Calculated properties

Within r2SCANh, Mg<sub>8</sub>Cd<sub>15</sub>SnS<sub>24</sub> (P1, #1) (ISPIN = 1) is found to have a calculated E<sub>gap</sub> of 1.76 eV.
Within r2SCAN+rVV10, Sc3VO6 (R-3) is found to have a calculated E<sub>gap</sub> of 0.71 eV.
Ca<sub>3</sub>GaO (Pm-3m, #221) was studied in r2SCAN+rVV10, where its calculated E<sub>gap</sub> equals 0.00 eV.
TbH2Br (R-3m) was studied in DFT-HSE06 (remark: 4f levels left out), where its calculated E<sub>gap</sub> equals 2.39 eV.
Within DFT-HSE06, SrCa3Sn4O12 (Pm) is found to have a calculated E<sub>gap</sub> of 4.07 eV.
Within DFT-HSE06, Ca6ThO8 (Fm-3m) is found to have a calculated E<sub>gap</sub> of 5.12 eV.
Within DFT-HSE06, ZrSi<sub>29</sub>N<sub>40</sub> (Pm, #6) is found to have a calculated E<sub>gap</sub> of 4.70 eV.
ordered Mg<sub>0.75</sub>Cd<sub>0.25</sub>S (P-43m, #215) was studied in DD-RSH-CAM with spin-orbit coupling, where its calculated E<sub>gap</sub> equals 4.68 eV.
Fe2P-type dipalladium silicide was studied in revTPSS, where its calculated E<sub>gap</sub> equals 0.00 eV. In the lab, it shows a band gap of 0 eV (a metal, no gap).
LiGeSbTe<sub>3</sub> (P3m1, #156) was studied in DFT-HSE06, where its calculated E<sub>gap</sub> equals 1.08 eV.
Mg3TeO6 (R3) was studied in DD-RSH-CAM with spin-orbit coupling, where its calculated E<sub>gap</sub> equals 7.02 eV.
Sr<sub>2</sub>ZnWO<sub>6</sub> (strontium zinc tungstate) (P2<sub>1</sub>/c, #14) was studied in DFT-HSE06, where its calculated E<sub>gap</sub> equals 4.72 eV.
Within DFT-HSE06, CdZnGe2Sb4 (I-4) is found to have a calculated E<sub>gap</sub> of 0.33 eV.
Within evGW0, AgHgAsS<sub>3</sub> (Cc, #9) is found to have a calculated E<sub>gap</sub> of 2.31 eV. As measured, it has an optical gap of 1.9 eV (at an unstated temperature).
BaAs<sub>2</sub>O<sub>6</sub> (C2/c, #15) was studied in DFT-r2SCAN, where its calculated E<sub>gap</sub> equals 3.77 eV.
Within DFT-HSE06, Ca<sub>3</sub>Cu<sub>2</sub>Zn<sub>2</sub>P<sub>4</sub> (P-3m1, #164) is found to have a calculated E<sub>gap</sub> of 0.65 eV.